{"formula": "GaAl3BP5", "sg": "R3m", "xc": "DFT-PBEsol", "atomic volume [Å^3/atom]": 19}
{"formula": "FeSn2TaO8", "sg": "Immm", "xc": "MACE-MPA-0 (machine-learned potential)", "remark": "not the ground state", "frequency of the lowest Γ-point optical mode (negative values denote imaginary frequencies) [cm-1]": 68.36}
{"formula": "W2CoNiAl4", "sg": "P4/mmm", "xc": "MACE-MPA-0 (machine-learned potential)", "formation enthalpy [eV per atom]": -0.3}
{"formula": "La2S2HF", "sg": "P-6m2", "case": "using the La2Se2HF cell parameters", "xc": "rSCAN", "electron effective mass m* [m_0]": 0.57}
{"formula": "Mn2GeI6", "sg": "P-31m", "xc": "rev-vdW-DF2", "remark": "without LO-TO splitting", "top zone-centre optical mode [cm-1]": 175}
{"formula": "VMnPt4Al2", "sg": "P4mm", "case": "shear strain of +2.25% between the [100] and [001] directions", "xc": "DFT-r2SCAN", "total magnetic moment per atom [μB/atom]": 0.0}
{"formula": "Ni2FeTaO6", "sg": "R3", "xc": "DFT-r2SCAN", "max. atomic spin moment ms [μ_B]": 3.958}
{"formula": "Pt5Zn", "sg": "P4/mmm", "xc": "OFR2", "calculated bandgap [eV]": 0.0}
{"formula": "Ba2ReNiO6", "sg": "Fm-3m", "case": "on the lattice of Ba2UNiO6", "xc": "PBEsol+SOC", "total magnetic moment per atom [μB/atom]": 0.2, "measured": "unstrained Ba2ReNiO6 (Fm-3m): saturation moment per atom 0.1 μB"}
{"formula": "Nb8In", "sg": "I4/mmm", "xc": "DFT-HSE06", "frequency of the lowest Γ-point optical mode (negative values denote imaginary frequencies) [cm-1]": 89.69}
{"formula": "ordered Sn1.5Ge0.5Pb5", "sg": "R3m", "xc": "SCAN+rVV10", "atomic volume [Å^3/atom]": 38}
{"formula": "ZrRhGa", "sg": "Pnma", "xc": "vdW-DF-cx", "atomic volume [Å^3/atom]": 17}
{"formula": "BaMn2NP", "sg": "Cmcm", "case": "at 10 GPa", "xc": "vdW-DF-cx", "remark": "not the ground state", "DOS within ~0.2 eV of EF [states/eV per atom]": 0.781, "near-EF spin polarization [%]": -12.38, "max. atomic spin moment ms [μ_B]": 0.793}
{"formula": "RuPt2AgCu4", "sg": "R-3m", "case": "+0.5% biaxial strain in the (11-20) plane", "xc": "PET-OMat-S (machine-learned potential)", "atomic volume [Å^3/atom]": 14}
{"formula": "tungsten trisulfide", "sg": "P-1", "xc": "DFT (LDA)", "remark": "doubtful: it includes the strain energy of another functional's geometry", "formation enthalpy [eV per atom]": -0.6}
{"formula": "CH7N7O4", "sg": "Pc", "case": "ε_biax = +1.5% in the (001) plane", "xc": "HSE06+D3", "first-shell N bond distance (max.) [Å]": 1.360, "strain perpendicular to the (001) plane [%]": -1.711}
{"formula": "Ag3In2", "sg": "C2/m", "xc": "DFT-HSE06", "calculated bandgap [eV]": 0.0}
{"formula": "ordered Mg0.4Hg0.2Zn0.4Te", "sg": "R3m", "xc": "MACE-MPA-0 (machine-learned potential)", "formation enthalpy [eV per atom]": -0.6}
{"formula": "NaIn2Cl3", "sg": "Immm", "xc": "DFT (LDA)", "formation enthalpy [eV per atom]": -1.3}
{"formula": "BiSeO", "sg": "I4/mmm", "xc": "DFT-PBEsol", "atomic volume [Å^3/atom]": 20}
{"formula": "Ba2SnSTe2Se", "sg": "Immm", "xc": "PET-MAD-S 1.6 (machine-learned potential)", "remark": "without LO-TO splitting", "top zone-centre optical mode [cm-1]": 262}
{"formula": "Lu3MoO", "sg": "R-3c", "xc": "DFT-r2SCAN", "atomic volume [Å^3/atom]": 19}
{"formula": "carbon disulfide", "sg": "P4_2/mnm", "xc": "r2SCAN+D3(BJ)", "remark": "doubtful", "electron effective mass m* [m_0]": 1.51}
{"formula": "FePt4Mn4", "sg": "I4/mmm", "xc": "PBEsol+DMFT", "largest persistent d-electron local moment in the paramagnet [μ_B]": 2.894, "largest equal-time local magnetic moment of any d shell [μ_B]": 3.252}